Calculated properties

Calculations on cubic AlCuNiZn in F-43m, cubic with r2SCAN meta-GGA yield a volume of 12.1 Å³ per atom.
With vdW-DF3-opt1, we obtain for rhombohedral Mo<sub>2</sub>N (dimolybdenum nitride) in R-3m, rhombohedral (pressure: 8 GPa) a volume of 11.6 Å³ per atom. Experiment gives Mo2N (I41/amd) at ambient pressure a volume of 11.76 Å³/atom (diffraction).